## TiRu [Imma, orthorhombic]
r2SCAN results
formation energy from the elements: -0.58 eV per atom
expt.: TiRu (Pm-3m): formation enthalpy -154 kJ/mol (calorimetry)

## TaRhCo2 [P4/mmm, tetragonal]
r2SCAN results
formation energy from the elements: -0.24 eV per atom

## CsIBr6 [P-1, triclinic]
LAK results
remark: doubtful: it includes the strain energy of another functional's geometry
formation energy from the elements: -0.80 eV per atom

## IrCo5 [C2/m, monoclinic]
r2SCAN results
remark: doubtful: it includes the strain energy of another functional's geometry
formation energy from the elements: 0.03 eV per atom

## BaCdBiH [P4/nmm, tetragonal]
SevenNet-l3i5 (machine-learned potential) results
formation energy from the elements: -0.54 eV per atom

## Sn4S3Te [Cmmm, orthorhombic]
HSE06 results
remark: doubtful: it includes the strain energy of another functional's geometry
formation energy from the elements: -0.28 eV per atom

## half-Heusler ErPdSb
r2SCAN results
formation energy from the elements: -1.32 eV per atom

## Al5Sc3 [Cmmm, orthorhombic]
LDA results
remark: doubtful: it includes the strain energy of another functional's geometry
formation energy from the elements: -0.46 eV per atom

## HfNb3C3Si [R3m, rhombohedral]
PBEsol results
formation energy from the elements: -0.67 eV per atom

## SrPtPb [P6_3/mmc, hexagonal]
SCAN+rVV10 results
remark: doubtful: it includes the strain energy of another functional's geometry
formation energy from the elements: -0.77 eV per atom

## NaCrSe2 [P-3m1, trigonal]
r2SCAN results
formation energy from the elements: -1.10 eV per atom

## Cs3NaAu2Sb2 [Pm]
HSE06 results
remark: doubtful: it includes the strain energy of another functional's geometry
formation energy from the elements: -0.50 eV per atom

## AgCu2In5 [Cm, monoclinic]
PET-OMat-S (machine-learned potential) results
formation energy from the elements: 0.05 eV per atom

## Mg3Zn3Se5Te [P3m1]
r2SCAN results
formation energy from the elements: -1.09 eV per atom

## NaAuSe [Cmme, orthorhombic]
PBEsol results
formation energy from the elements: -0.55 eV per atom

## CdScAu [P-62m, hexagonal]
r²SCAN-L results
remark: doubtful: it includes the strain energy of another functional's geometry
formation energy from the elements: -0.52 eV per atom

## Ca2MnMoO6 [I4/m, tetragonal]
MS0 results
remark: doubtful: it includes the strain energy of another functional's geometry
formation energy from the elements: -2.58 eV per atom

## SrPdNiZn5 [Imm2]
r2SCAN results
formation energy from the elements: -0.27 eV per atom

## Hf3RuRh2 [P4/mmm, tetragonal]
r2SCAN results
formation energy from the elements: -0.88 eV per atom

## SnAu2SbBi2 [Cm, monoclinic]
PET-MAD-S 1.6 (machine-learned potential) results
remark: doubtful: it relaxed to a cell whose proportions differ from the given one's by over 8%
formation energy from the elements: 0.02 eV per atom

## BaLa5S8 [I-4]
PET-OMat-S (machine-learned potential) results
formation energy from the elements: -2.17 eV per atom

## Ga7P6Sb [R3m, rhombohedral]
r2SCAN results
formation energy from the elements: -0.43 eV per atom

## ZrRuSi4C6 [Pmm2, orthorhombic]
MACE-MPA-0 (machine-learned potential) results
formation energy from the elements: -0.05 eV per atom

## Pb3Ni2O5 [Cmmm, orthorhombic]
LDA results
remark: doubtful: it includes the strain energy of another functional's geometry
formation energy from the elements: -1.13 eV per atom